ordered Ge0.5Si0.5O2 [P2_1/c, no. 14], (0 0 1) surface plane, film 7.1 angstroms in thickness by HSE06@PBE => calculated electronic band gap 4.87 eV
rock-salt MnO, (0 0 1) surface plane, film 13.3 angstroms in thickness by LDA (remark: not the ground state) => calculated electronic band gap 0.00 eV; vs experiment: bulk MnO (Fm-3m): band gap 3.7 eV
TiSi2O6 [C2] by HSE06 => calculated electronic band gap 6.07 eV
ordered In0.5Ga0.5Sb0.5As0.5 [Pm, no. 6] by PBE => calculated electronic band gap 0.00 eV
In3Ga3Se2Te4 [Cm, no. 8], atomically thin sheet, 1-layer-thick film by PBE+D3(BJ) => calculated electronic band gap 1.28 eV
In2AlAs2Sb [P3m1, no. 156] by r2SCAN => calculated electronic band gap 0.00 eV
Li2MgC2O6 [P-1, no. 2] by r2SCAN+rVV10 => calculated electronic band gap 5.13 eV
Ga2NP [R3m, no. 160], (11-20) surface plane, film 3.6 angstroms in thickness by optB88-vdW => calculated electronic band gap 2.17 eV
RbInTe2 [I4/mcm, no. 140], (1 0 1) surface plane, film 5.6 angstroms in thickness by HSE06@PBE => calculated electronic band gap 2.60 eV
CdCl2-type CdBr2 [R-3m], sheet, 3 layers by PBE+D3(BJ) => calculated electronic band gap 2.97 eV; vs experiment: bulk CdBr2 (R-3m): band gap 4.5 eV
GaAlO3 [R-3, no. 148] by HSE06@PBE => calculated electronic band gap 5.47 eV; vs experiment: GaAlO3 (alloy, R-3c): band gap 6.45 eV (film, XPS energy-loss onset)
CdMg5O6 [R3, no. 146] by PBE+D3 => calculated electronic band gap 2.37 eV
ordered In0.5GaAl1.5PN2 [Cm, no. 8] by HSE06 => calculated electronic band gap 0.68 eV
Mo2N [R-3m, no. 166] by LDA => calculated electronic band gap 0.00 eV; vs experiment: Mo2N (phase not stated): band gap 0 eV (a metal, no gap)
ordered InAs0.2Sb0.8 [I-4m2, no. 119], (1 0 0) surface plane, film 9.3 angstroms in thickness by PBE => calculated electronic band gap 0.58 eV
ordered Hg0.5Zn0.5Se0.5Te0.5 [P3m1, no. 156] by revPBE => calculated electronic band gap 0.00 eV